Simulation summary

| crystal | space group | system | functional | remark | net magnetic moment μ [μ_B/atom] | experiment |
|---|---|---|---|---|---|---|
| Ni3Pt3Fe2 | C2/m | -1% equibiaxial strain in (001) | PBE | - | 1.06 | - |
| VWBa2O6 | Fm-3m | - | PBE+U | - | 0.00 | - |
| Pb2ZrRuO6 | Fm-3m | - | PBEsol | - | 0.20 | - |
| Fe3Ni3P2 | C2 | - | PBE | - | 0.80 | - |
| AlMn2C2 | Cmmm | - | r2SCAN | - | 0.85 | - |
| TiCoO3 | R-3 | -3% equibiaxial strain in (10-10) | PBE | - | 0.60 | - |
| FeNi3B2 | Fmm2 | +3% uniaxial strain along [010] | r2SCAN | not the ground state | 0.53 | - |
| SnMn3C | R-3m | - | LDA | - | 0.00 | SnMn3C (cubic antiperovskite, Pm-3m): saturation moment per atom = 0.234 μB (powder, 5 K, SQUID magnetization) |
| α-MnSO4 | - | +1.5% equibiaxial strain in (100) | LDA | - | 0.83 | - |
| NiMnPd2O4 | C2/m | in the Pd2CoNiO4 lattice | r2SCAN | - | 0.61 | - |
| WVS2Se2 | P3m1 | +2% biaxial strain in the (0001) plane, other dimensions held | SCAN | - | 0.16 | - |
| cubic Cr2NiO4 | - | -1.5% uniaxial deformation along [001] | BLYP | - | 0.57 | unstrained Cr2NiO4 (spinel, Fd-3m): saturation moment per atom = 0.0471 μB (4 K) |